Simulation summary

Task: estimate the r2SCAN+rVV10 result for CrIn2Te4 (space group #5).
Answer: calculated band gap 0.1 eV

Q: What does r2SCAN give for TaLiSiO5 (space group #9)?
A: The calculated band gap is 4.4 eV.

Task: estimate the r2SCAN+rVV10 result for ZrTeI (space group #216).
Answer: calculated band gap 0.1 eV

Q: What does r2SCAN give for Sr2SiSe4 (space group #11)?
A: The calculated band gap is 2.7 eV.

Q: What does GW (G0W0@r2SCAN) give for Zr2Sc3Na3Se10 (space group #12) (start: r²SCAN)?
A: The calculated band gap is 1.6 eV.

Q: What does r2SCAN give for Ni3CoMn3Mg (space group #99)?
A: The calculated band gap is 0.0 eV.

Task: estimate the r2SCAN result for PtZr6Mg2 (space group #139).
Answer: calculated band gap 0.0 eV

Q: What does PBE give for Gd2Sb (space group I4/mmm)?
A: The calculated band gap is 0.0 eV.

Task: estimate the HSE06 result for NiSr2TeO6 (space group #2).
Answer: calculated band gap 3.7 eV
Experimentally, NiSr2TeO6 (C2/m) has a band gap of 3.71 eV (powder, 298 K, diffuse reflectance).

Task: estimate the HSE06 result for MgPb2F6 (space group #146).
Answer: calculated band gap 5.8 eV

Task: estimate the HSE06+D3 result for ZrSnSe2S (space group Pnma).
Answer: calculated band gap 1.1 eV

Q: What does HSEsol give for BeMgSiC2 (space group #156)?
A: The calculated band gap is 2.1 eV.

Q: What does r2SCAN give for Cs2P4O11 (space group #5)?
A: The calculated band gap is 6.0 eV.

Task: estimate the HSE06+D3 result for Hg3AsS4Cl (space group #186).
Answer: calculated band gap 2.3 eV
Experimentally, it has a band gap of 2.41 eV (optical absorption).

Q: What does r2SCAN+rVV10 give for Ca3AlP3 (space group Pnma)?
A: The calculated band gap is 1.1 eV.

Q: What does HSE06 with spin-orbit coupling give for TaTl3S4 (space group #217)?
A: The calculated band gap is 2.7 eV.
Measurements on it find a band gap of 2.7 eV (optical absorption edge).

Task: estimate the HSE06 result for MgGa2Se4 (space group I-4).
Answer: calculated band gap 2.9 eV
In the lab, MgGa2Se4 (I-4) shows a band gap of 2.96 eV (defect chalcopyrite-like, tetragonal, powder, 300 K, UV-Vis-NIR diffuse reflectance).

Q: What does r2SCAN+U give for CrReF7 (space group I4mm)?
A: The calculated band gap is 1.7 eV.

Q: What does PBE give for Be3Cs2S4 (space group #21)?
A: The calculated band gap is 2.5 eV.

Q: What does r2SCAN give for AcAg3P3O12 (space group #226)?
A: The calculated band gap is 0.8 eV.

Task: estimate the DD-r2SCANH with spin-orbit coupling result for rock-salt RbF (space group Fm-3m).
Answer: calculated band gap 11.1 eV
In experiments on it, the band gap is 10.3 eV (rock salt, mostly low-temperature values).

Q: What does r2SCAN give for FeCsF4 (space group #121)?
A: The calculated band gap is 3.5 eV.

Q: What does r2SCAN give for Mg2BaLi2Si2 (space group #166)?
A: The calculated band gap is 0.0 eV.

Task: estimate the DD-r2SCANH result for BeSiO3 (space group #91).
Answer: calculated band gap 9.6 eV